When ordered In0.2Al0.8P (#82) is calculated with PBEsol (remark: without LO-TO splitting), the highest-frequency Γ mode without LO–TO splitting is 436 cm^-1. We ran HSE06 on Be2Ta (P6/mmm) (on the lattice of Be2Zr) and found that its calculated electronic band gap is 0.00 eV. We ran LDA on RbBeSb (P-6m2) and found that its calculated electronic band gap is 0.64 eV. We ran PBEsol on LaRhF6 (R-3) (remark: doubtful) and found that its ρ is 4.574 g/cm3, its lattice parameter a is 5.463 Å and its c-axis lattice parameter is 14.99 Å. When LaRhGa (#12) is calculated with LDA, the density of states within about 0.2 eV of the Fermi energy is 0.621 states/eV per atom. When Li2CdSnTe4 (#82) is calculated with HSE06, the ρ is 4.717 g/cm3, the mean nearest-neighbor separation is 2.763 Å, the lattice parameter a is 6.490 Å, the c-axis lattice parameter is 12.62 Å and the average distance from Li to its 4 nearest neighbors is 2.773 Å. We ran r2SCAN+D3(BJ) on c-Zr3N4 (+1% biaxial strain in the (110) plane) and found that its V/N is 11.1 Å^3/atom. In the lab, unstrained Zr3N4 (I-43d) shows a volume of 10.94 Å³/atom (diffraction). When In3AlNAs3 (#8) is calculated with PBEsol, the frequency of the lowest Γ-point optical mode (negative values denote imaginary frequencies) is 38.08 cm^-1. When Ti2Rh (#139) (-3.6% biaxial strain in the (001) plane) is calculated with r2SCAN, the lattice parameter a is 2.940 Å, the c-axis lattice parameter is 10.22 Å, the ρ is 7.470 g/cm3, the mean nearest-neighbor separation is 2.652 Å, the min. Rh–1NN distance is 2.652 Å and the largest Rh–ligand distance in the first coordination shell is 2.652 Å. As measured, unstrained Ti2Rh (MoSi2 type, I4/mmm) has a = 3.06, c = 9.81 Å (alloy with 30 at.% Rh). As measured, unstrained Ti2Rh (phase not stated) has a density of 6.76 g/cm³. When bixbyite In2O3 (Ia-3) (+2.4% biaxial strain in the (001) plane) is calculated with PET-OMAD-S+D3(BJ) (machine-learned potential), the strain energy per atom is 10.61 meV/atom and the average in-plane stress (tensile positive) is 5.350 GPa. We ran HSE03 on CuAu5Ga2 (#139) (remark: doubtful: the cell and its end members may not have kept one structure) and found that its mixing enthalpy with respect to Pm-3m Cu3Ga and Pm-3m Au3Ga is -18.99 meV/atom. We ran SCAN on PbSiGe6 (#82) and found that its formation enthalpy is 0.10 eV/atom. When V2SSeTe2 (P3m1) is calculated with BEEF-vdW, the total magnetic moment per atom is 0.38 Bohr magnetons per atom. When HfMoGe (#62) (-0.5% biaxial strain in the (010) plane) is calculated with r2SCAN, the frequency of the lowest Γ-point optical mode (negative values denote imaginary frequencies) is 86.80 cm^-1. We ran r2SCAN on GaAlBiSb (Cc) (+3% shear strain between [001] and [010]) and found that its frequency of the lowest Γ-point optical mode (negative values denote imaginary frequencies) is 48.26 cm^-1. We ran PET-OMat-S (machine-learned potential) on Ga2Al2AsBi3 (#156) and found that its formation enthalpy is 0.03 eV/atom. When CSi4 (#119) is calculated with r2SCAN, the ρ is 2.621 g/cm3, the mean nearest-neighbor separation is 2.126 Å, the lattice parameter a is 3.519 Å, the c-axis lattice parameter is 25.45 Å and the mean C-site bond distance (CN = 4) is 2.026 Å. We ran PBEsol+DMFT on AgNiTe2 (#166) and found that its maximum dynamically screened moment of a d shell in the paramagnetic state is 0.145 μ_B, its instantaneous d-shell moment (maximum over sites) is 1.015 μ_B and its m*/m_band is 1.242. We ran rSCAN on RaAuSeF (#129) (-0.5% biaxial strain in the (110) plane) and found that its calculated direct gap Eg,dir is 0.550 eV. When W2Ge3 (I4/mmm) is calculated with r2SCAN, the V/N is 15.1 Å^3/atom. When Au2As (#225) is calculated with SCAN, the density of states within about 0.2 eV of the Fermi energy is 0.272 states/eV per atom and the average electron speed at the Fermi level is 8.816 10⁵ m/s. We ran PBEsol on ordered Hf0.75Ti0.25Zn (#229) and found that its density of states within about 0.4 eV of the Fermi energy is 0.528 states/eV per atom, its Hill-averaged shear modulus GH is 53.39 GPa, its E_VRH is 140.4 GPa, its highest Γ-point phonon frequency of the simulation cell is 252.6 cm^-1, its Poisson's ratio (Voigt–Reuss–Hill average) is 0.315 and its longitudinal sound velocity vl (polycrystalline) is 4.346 km s⁻¹. We ran r2SCAN+D3(BJ) on ordered GaTe0.75Se0.25 (#6) and found that its lattice parameter a is 6.915 Å, its unit cell dimension b is 4.001 Å, its c-axis lattice parameter is 8.703 Å, its ρ is 5.294 g/cm3, its mean nearest-neighbor separation is 2.516 Å and its β angle of the conventional unit cell is 105.2 deg. We ran rev-vdW-DF2 on YAlI4 (#12) (remark: doubtful: it includes the strain energy of another functional's geometry) and found that its formation enthalpy is -1.24 eV/atom.